Simulation summary

PBEsol predicts that the (110) surface of YInN2 [P4/mmm] (9.5 Å film) (remark: doubtful: the k-mesh, or the interpolation on it, may be too coarse) has a density of states at the Fermi level of 0.047 states/eV per atom.
PBE gives a FeMnTe₂(10-10) slab [P-3m1] (14.4 Å thick) a mean distance to the nearest neighbour of 2.618 Å, a distance between the film's outermost nuclei of 13.24 Å and a shortest distance between two atoms of 2.516 Å.
PBE predicts that Ga₂InMn₃Ni₆ [P-3m1] has a density of states within about 0.4 eV of the Fermi level of 0.686 states/eV per atom, a spin polarisation near the Fermi level of -28.22 % and a largest spin moment on one atom of 3.360 μB.
PBE+D3(BJ) predicts that a sheet of CdCl2 [R-3m] (2 layers) (remark: doubtful) has a hole mass (harmonic mean over directions) of 1.157 m_e.
PBE+D3(BJ) gives a nanosheet of HfPtS₄ [P2/m] (2 layers thick) a cleavage energy of 0.34 J/m2.
GFN1-xTB (tight binding) gives neutral hydrogen in an interstitial position in Mo₂NbS₈W [Pmm2] (periodic cell with 24 atoms) a density of states within about 0.4 eV of the Fermi level of 0.287 states/eV per atom.
PBEsol gives a gallium-for-aluminum substitution in CsCl-type nickel monoaluminide (12.5% Ga-doped) a density of states within about 0.4 eV of the Fermi level of 0.451 states/eV per atom.
revPBE gives CoMoSi₄ [Cmmm] a density of states within about 0.4 eV of the Fermi level of 0.580 states/eV per atom, a spin polarisation near the Fermi level of -5.63 % and a largest spin moment on one atom of 0.499 μB.
PBE predicts that a (100)-oriented film of MoSi₂Ti (~8 Å thick, indexed on the ordered crystal's axes, outermost Ti replaced by Zr) has a work function of 3.81 eV.
r²SCAN+D3(BJ) predicts that Ga₁₂SSe₂Te₉ [P31m] has a formation energy of -0.47 eV/atom.
rigid-ion Morse (force field) predicts that O₈Si₃Ti [P3m1] has a volume of 18.5 Å³/atom.
LDA gives a silicon-for-aluminum substitution (site 1 of 3) in Al₆Zn [R-3m] (1 out of 24) a density of states within about 0.4 eV of the Fermi level of 0.359 states/eV per atom.
Experimentally, undoped HfO2 (monoclinic, P21/c) has a band gap of 5.8 eV. r2SCAN predicts that neutral fluorine in an interstitial position in monoclinic hafnia [P2₁/c] (periodic cell with 24 atoms) has a computed widest gap near the Fermi level of 3.477 eV and a computed gap between filled and empty levels of 1.256 eV.
PBE gives a CdH₂(111) slab [Fm-3m] (8.8 Å thick) a work function of 4.59 eV.
When ZrSiO4 (phase not stated) is measured, the bulk modulus is 228 GPa. SevenNet-l3i5 (machine-learned potential) gives zirconium silicate (ZrSiO₄) [Cmmm] a bulk modulus of 247 GPa.
PBE predicts that a neutral silicon vacancy in ordered Sn₀.₅Si₀.₅C [P-4m2] (periodic cell with 32 atoms) has a mean outward shift of the defect site's first shell of neighbours of 0.361 Å and a largest shift of a host atom of 0.363 Å.
PBE+rVV10L predicts that Cl₄N₄SnTiZr₂ [Fmm2] has an electron effective mass of 0.66 m_e.
Experimentally, undoped RbBr (Fm-3m) has a band gap of 7.2 eV. r²SCANh predicts that a neutral Rb vacancy in rock-salt RbBr [Fm-3m] (32-atom cell) has a computed widest gap near the Fermi level of 5.170 eV, a computed gap between filled and empty levels of 0.341 eV and a largest spin moment on one atom of 0.084 μB.
PBE gives a fluorine-for-oxygen substitution in alpha-aluminum oxide [R-3c] (1 out of 24) (remark: doubtful: it includes the strain energy of another functional's geometry) a substitution energy of 3.75 eV.
PBEsol gives an ordered Ni₂Ge₀.₅Si₀.₅(100) slab [Pmn2₁] (5.6 Å thick) a surface energy of 2.06 J/m2.
RPBE predicts that the (100) surface of LaCuOS [P4/nmm] (6.0 Å film) (remark: doubtful: it includes the strain energy of another functional's geometry) has a surface energy of 0.59 J/m2.
PBE gives an ordered PdGe₀.₅Si₀.₅(100) slab [Pmn2₁] (5.2 Å thick) a surface energy of 1.09 J/m2.
PET-MAD-S 1.6+D3(BJ) (machine-learned potential) predicts that InSbSeTe₂ [R3m] (remark: without LO-TO splitting) has a highest zone-center phonon of 187 cm-1.
PBE predicts that the neutral sulfur self-interstitial in manganese(II) sulfide (MnS) [I-4m2] (periodic cell with 32 atoms) has a largest shift of a host atom of 0.457 Å.